Calculated properties

Pt3 Rh5 (space group #123), (110) face, 5.7-Å-thick slab / HSE (remark: doubtful) / density of states within about 0.2 eV of the Fermi level: 0.859 states/eV per atom
Ge3 Ru1 Sr1 (space group #107), (100) face, 13.3-Å-thick slab / N12 / density of states within about 0.2 eV of the Fermi level: 0.594 states/eV per atom
Rh4Ni5 (space group I4/mmm), (100) surface, 15.5 Å film / GGA-PBEsol / density of states within about 0.2 eV of the Fermi level: 1.748 states/eV per atom / spin polarisation near the Fermi level: -22.13 % / largest spin moment on one atom: 0.820 μB
Ge1 Ru5 Ti4 (space group #123), (101) face, 11.9-Å-thick slab / v2-sregTM / density of states within about 0.2 eV of the Fermi level: 0.442 states/eV per atom
Ca1 Rh1 Si1 (space group #129) / LDA / density of states within about 0.2 eV of the Fermi level: 0.483 states/eV per atom
Mg1 Pt1 Sc1 (space group #62), (001) face, 4.1-Å-thick slab / GGA-PBEsol (remark: doubtful) / density of states within about 0.2 eV of the Fermi level: 0.551 states/eV per atom
Ga1 Ru4 Ti5 (space group #123), (110) face, 8.7-Å-thick slab / mBEEF / density of states within about 0.2 eV of the Fermi level: 0.714 states/eV per atom
B2 Co1 Fe1 La1 (space group #119), (100) face, 7.3-Å-thick slab / HSE / density of states within about 0.2 eV of the Fermi level: 0.293 states/eV per atom
Cu2 Hf2 Pd1 (space group #127) / r2SCAN+SOC / density of states within about 0.2 eV of the Fermi level: 0.700 states/eV per atom
Co4 Ni1 Pt4 (space group #139) / GAM / density of states within about 0.2 eV of the Fermi level: 1.037 states/eV per atom / spin polarisation near the Fermi level: -68.00 % / largest spin moment on one atom: 2.027 μB
VPt4Pd2 (space group C2/m), (100) surface, 8.6 Å film / GGA-PBEsol / density of states within about 0.2 eV of the Fermi level: 1.163 states/eV per atom
Co1 Ge1 Zr1 (space group #129), (001) face, 12.8-Å-thick slab / vdW-DF2 / density of states within about 0.2 eV of the Fermi level: 0.899 states/eV per atom
ScNiCu (space group I4mm), (110) surface, 4.5 Å film / GGA-PBEsol (remark: doubtful) / density of states within about 0.2 eV of the Fermi level: 0.637 states/eV per atom
B1 Fe1 (space group #63) / GGA-PBEsol / density of states within about 0.2 eV of the Fermi level: 0.803 states/eV per atom / mean Fermi velocity: 2.489 10⁵ m/s / spin polarisation near the Fermi level: -55.85 % / largest spin moment on one atom: 1.169 μB; vs measured: B1 Fe1 (Pnma): ordered moment = 1.1 μB (for Fe, 4 K, magnetisation)
Co2 Ni1 Si2 Ti1 (space group #31), (100) face, 5.4-Å-thick slab / GGA-PBEsol / density of states within about 0.2 eV of the Fermi level: 0.794 states/eV per atom
YScMn2CSi2 (space group Cm), (010) surface, 9.2 Å film / r2SCAN+rVV10 / density of states within about 0.2 eV of the Fermi level: 0.559 states/eV per atom / spin polarisation near the Fermi level: -1.63 % / largest spin moment on one atom: 2.860 μB
B1 C1 Pd1 Y1 (space group #129), (100) face, 11.1-Å-thick slab / GGA-PBEsol / density of states within about 0.2 eV of the Fermi level: 0.231 states/eV per atom
Sc3Pd2Zn (space group P4/mmm) / GGA-PBEsol / density of states within about 0.2 eV of the Fermi level: 0.678 states/eV per atom
Al1 Ca1 Ga2 (space group #62), (001) face, 11.2-Å-thick slab / HISS / density of states within about 0.2 eV of the Fermi level: 0.231 states/eV per atom
Au1 Ge1 Zn1 (space group #216), (110) face, 10.7-Å-thick slab / optB88-vdW / density of states within about 0.2 eV of the Fermi level: 0.273 states/eV per atom
Al3 Cr2 (space group #213), (001) face, 12.9-Å-thick slab / GGA-PBEsol (remark: doubtful) / density of states within about 0.2 eV of the Fermi level: 0.765 states/eV per atom / spin polarisation near the Fermi level: 4.52 % / largest spin moment on one atom: 1.889 μB
Fr1 O4 Rb1 (space group #12) / HSEsol / density of states within about 0.2 eV of the Fermi level: 1.496 states/eV per atom
C1 Ge2 Si2 (space group #44) / GGA-PBEsol / density of states within about 0.2 eV of the Fermi level: 0.127 states/eV per atom / shear modulus (Hill average): 64.16 GPa / Young's modulus (Hill average): 160.1 GPa / Poisson's ratio (Hill average): 0.248 / Vickers hardness (empirical estimate): 9.688 GPa / longitudinal speed of sound in a polycrystal: 6.744 km/s
Hf2 Mn1 Rh1 (space group #123), (110) face, 4.5-Å-thick slab / GGA-PBEsol / density of states within about 0.2 eV of the Fermi level: 1.010 states/eV per atom / spin polarisation near the Fermi level: -38.76 % / largest spin moment on one atom: 2.110 μB